{"formula": "tetragonal intermetallic ScTiHf2Pd12", "sg": "No. 139", "case": "-1.5% axial strain along [100] at fixed cross-section", "xc": "r2SCAN", "density of states N(E) averaged over approximately EF ± 0.4 eV [states/eV per atom]": 0.147, "elastic strain energy [meV/atom]": 3.788, "uniaxial stress (tension positive) [GPa]": -5.245}
{"formula": "tetragonal MgMn4Se2Te3", "sg": "No. 119", "case": "FM ordering", "xc": "PBEsol", "mean atomic volume [A^3/atom]": 28.5}
{"formula": "trigonal In2Al2STe3", "sg": "No. 156", "xc": "rev-vdW-DF2", "computed band-gap energy [eV]": 0.40}
{"formula": "orthorhombic SnTiO3 (tin titanium oxide)", "sg": "No. 38", "xc": "r2SCAN", "electron effective mass m* [m_e]": 1.11}
{"formula": "orthorhombic CH3Cl3Sn", "sg": "No. 62", "case": "at 1 gigapascals", "xc": "vdW-DF-cx", "remark": "doubtful", "mh* (harmonic average over directions) [m_e]": 1.394}
{"formula": "triclinic C18H14O2Se2", "sg": "No. 2", "case": "biaxially strained by -1.5% in the (001) plane", "xc": "AK13", "remark": "doubtful", "mh* (harmonic average over directions) [m_e]": 2.691}
{"formula": "tetragonal KLiSn4I10 (potassium lithium tin iodide)", "sg": "No. 97", "xc": "optB88-vdW", "formation energy per atom [eV per atom]": -1.05}
{"formula": "trigonal intermetallic Co8PtIr", "sg": "No. 156", "xc": "mTASK", "density of states N(E) averaged over approximately EF ± 0.2 eV [states/eV per atom]": 0.684, "near-EF spin polarization [%]": -56.04, "highest spin moment of any atom [μB]": 2.043}
{"formula": "cubic intermetallic Ni3In", "sg": "No. 221", "case": "+5.4% [110]/[001] shear strain", "xc": "r2SCAN", "density of states N(E) averaged over approximately EF ± 0.2 eV [states/eV per atom]": 0.701, "mean carrier speed at the Fermi energy [10⁵ m/s]": 2.946, "near-EF spin polarization [%]": -63.17, "highest spin moment of any atom [μB]": 0.355, "elastic strain energy [meV/atom]": 12.95, "shear component of the stress tensor [GPa]": 5.977}
{"formula": "CdI2-type tin diselenide", "case": "biaxially strained by +0.75% in the (10-10) plane", "xc": "HSE06+D3", "computed minimum direct energy gap [eV]": 1.905, "mh* (harmonic average over directions) [m_e]": 0.425, "elastic strain energy [meV/atom]": 0.919, "direction-averaged in-plane stress σip (positive for tension) [GPa]": 0.443, "measured": "unstrained SnSe2 (P-3m1): smallest direct gap = 1.62 eV (optical measurement)"}
{"formula": "Nb4WSe10", "sg": "R3m", "xc": "r2SCAN", "remark": "doubtful: it includes the strain energy of another functional's geometry", "formation energy per atom [eV per atom]": -0.90}
{"formula": "orthorhombic Ti2Mn2Ir2GaSi", "sg": "No. 21", "case": "FM configuration", "xc": "PBEsol", "magnetic moment [Bohr magnetons per atom]": 0.09}
{"formula": "monoclinic WMoSSe3", "sg": "No. 6", "case": "[010] axis strained uniaxially by -0.8%", "xc": "MACE-MPA-0+D3(BJ) (machine-learned potential)", "elastic strain energy [meV/atom]": 0.799, "uniaxial stress (tension positive) [GPa]": -1.606}
{"formula": "Hf12Te3S", "sg": "P1", "case": "+3.6% biaxial strain in the (001) plane, other dimensions held", "xc": "HSE06", "computed band-gap energy [eV]": 0.00}
{"formula": "monoclinic intermetallic Hf2W", "sg": "No. 12", "xc": "r2SCAN", "density of states N(E) averaged over approximately EF ± 0.2 eV [states/eV per atom]": 0.800}
{"formula": "orthorhombic vanadium pentoxide", "sg": "No. 62", "xc": "r2SCAN", "onset energy of strong light absorption (abs. coeff. 10/μm) [eV]": 2.712, "extinction coefficient k at 589 nm": 0.000}